Eu3Zn6Al3SiGe2 (space group C2) was studied in PET-OMat-S (machine-learned potential), where its volume equals 19.5 Å³ per atom. Within HSE, CuV3O8 (space group C2/m) (+0.5% biaxial strain in the (010) plane) (remark: doubtful) is found to have a computed smallest direct gap of 2.580 eV and a largest spin moment on one atom of 0.957 μB. Pd8Li (space group I4/mmm) was studied in GGA-PBEsol, where its bulk modulus equals 177 GPa. V7Ir (space group I4/mmm) was studied in HSE, where its lowest optical phonon at the zone centre (negative if imaginary) equals 131.6 cm⁻¹. Fe8InGaAl6 (space group Fmmm) (no spin) was studied in BEEF-vdW (remark: doubtful: it includes the strain energy of another functional's geometry), where its energy relative to the ferromagnetic start equals 48.52 meV per Fe atom. Within GGA-PBEsol, Lu2ZnSi (space group P4/mmm) is found to have a density of 9.434 g/cm³, a mean distance to the nearest neighbour of 2.941 Å, a lattice constant a of 4.682 Å, a lattice constant c of 3.560 Å and a mean distance from the Lu site to its 14 nearest neighbours of 3.135 Å. Within GGA-PBEsol, wurtzite MgSe (-2.25% uniaxial strain along [11-20], other dimensions held) is found to have a hole mass (harmonic mean over directions) of 0.554 m_e, an energy relative to the unstrained cell of 3.021 meV/atom and a uniaxial stress, positive in tension of -1.617 GPa. L12 TiAl3 (space group Pm-3m) (-1% uniaxial strain along [110]) was studied in EAM (force field), where its volume equals 16.5 Å³ per atom. C8H8BrNO2 (space group P21) (+6.75% shear strain between [100] and [010]) was studied in r²SCAN, where its computed smallest direct gap equals 2.821 eV. Within r²SCAN, In5BP4Sb2 (space group Pm) is found to have a mean distance from the B site to its 4 nearest neighbours of 2.289 Å. Within GGA-PBEsol, Na3VSSe3 (space group R3m) is found to have a mean electron effective mass of 2.80 electron masses. Ag7Ga2 (space group P-3m1) was studied in PET-OMat-S (machine-learned potential), where its elastic constant C44 equals 12.57 GPa, its Poisson's ratio (Hill average) equals 0.422, its longitudinal speed of sound in a polycrystal equals 3.224 km/s, its transverse speed of sound in a polycrystal equals 1.187 km/s and its elastic Debye temperature equals 154.1 K. Within MACE-MPA-0 (machine-learned potential), Au2InSn (space group R-3m) (remark: doubtful: it relaxed to a cell whose proportions differ from the given one's by over 8%) is found to have an elastic Debye temperature of 105.7 K. NbMo3SSe7 (space group P3m1) was studied in r2SCAN+rVV10, where its volume equals 20.7 Å³ per atom. Within GGA-PBEsol, AgGaTe2 (space group I-42d) (-0.5% uniaxial strain along [110]) is found to have a volume of 29.8 Å³ per atom. As measured, unstrained AgGaTe2 (I-42d) has a volume of 29.51 Å³/atom (diffraction). Co2PtNi4 (space group Imm2) was studied in GGA-PBEsol, where its formation energy equals -0.01 eV per atom.